Calculated properties

When cubic SnPtS (space group P213, #198) is calculated with a thermal average over PBEsol's bands (fitted to HSE06's, with spin-orbit coupling), the valence-band conductivity effective mass based on HSE06 bands is 0.362 m_e.
When MgCdGe2P4 (space group I-4) is calculated with full matrix elements in PBEsol, on HSE06's bands, the full-matrix-element hole mobility is 290 cm² V⁻¹ s⁻¹.
We ran r²SCAN+rVV10 on rock-salt terbium monotelluride and found that its average volume per atom is 29.0 Å3/atom. When TbTe (Fm-3m) is measured, the volume is 28.89 Å³/atom (diffraction).
When tetragonal Zn2GeSe4 (space group I-42m, #121) is calculated with hybrid DFT (HSE06), the average volume per atom is 25.0 Å3/atom.